Computed values

crystal; symmetry; system; functional; remark; volume [Å³/atom]; measured
CdAsP; C2; at 0.5 GPa; DFT-r2SCAN; -; 21.3; -
tetragonal Ba4CuAgAu2O8; I4/mmm; at a pressure of 2.5 GPa; DFT-PBEsol; -; 16.6; -
Ba2FeCu3Ga10; Cm; at 2.5 GPa; DFT-HSE06; -; 18.1; -
tetragonal Ba3Tb2O5Cl2; I4/mmm; biaxial ε_∥ = +1.2%, (110) plane; SevenNet-l3i5 (machine-learned potential); -; 21.5; -
tetragonal MgTaAu6; P4/mmm; -; DFT-PBEsol; -; 17.2; -
trigonal VTaSiC3; P3m1; +1% uniaxial strain parallel to [1-100]; DFT-r2SCAN; -; 12.0; -
tetragonal TaVSi2As2; P4mm; biaxial ε_∥ = +2.4%, (110) plane; PET-OMAD-S (machine-learned potential); -; 15.6; -
rhombohedral ScZn3AlO6; R3m; -; SevenNet-0 (machine-learned potential); -; 11.6; -
tetragonal Mo2RhCo; P4/mmm; -; vdW-DF-cx; -; 13.6; -
tetragonal K2TeCl4I2; I4/mmm; -; PET-OMat-S (machine-learned potential); -; 36.6; -
tetragonal copper(I) tetrathiophosphate; I-42m; -; DFT-r2SCAN; -; 17.1; Cu3PS4 (Pmn21): volume = 17.52 Å³/atom (diffraction)
KHg2F5; Immm; -; DFT-r2SCAN; -; 15.5; -
cubic YAgCuGa; F-43m; -; PET-OMat-S (machine-learned potential); -; 18.4; -
stannite copper zinc tin selenide; -; -; DFT-PBEsol; -; 22.7; volume = 22.93 Å³/atom (diffraction)
hexagonal Mg4Pt2GaSn; P-6m2; -0.5% uniaxial strain parallel to [1-100]; DFT-r2SCAN; -; 18.6; -
monoclinic AgInTeSe; C2; -; MACE-MPA-0 (machine-learned potential); -; 32.0; -
Pd5Ag; C2/m; +1% biaxial strain in the (001) plane; r2SCAN+D3(BJ)-ATM; -; 15.3; -
rhombohedral In4SeS; R-3m; -; DFT-r2SCAN; -; 26.5; -
PbFCl-type gadolinium oxide chloride; -; +1.5% uniaxial strain parallel to [001]; DFT-PBEsol; -; 17.0; -
K3TaSeTe3; R3m; +1% uniaxial strain along [0001]; DFT-r2SCAN; -; 38.3; -
trigonal AuScSe2; P3m1; -; DFT-PBEsol; -; 22.9; -
trigonal HfVSe2Te2; P-3m1; -; rev-vdW-DF2; -; 24.3; -
monoclinic MgMnW2O8; P2; parallel magnetic moments; DFT-r2SCAN; doubtful: the cell isn't fully relaxed; 11.2; -
cubic Laves phase ScCo2; -; without spin polarization; DFT-PBEsol; -; 12.8; ScCo2 (Fd-3m): volume = 13.63 Å³/atom (diffraction)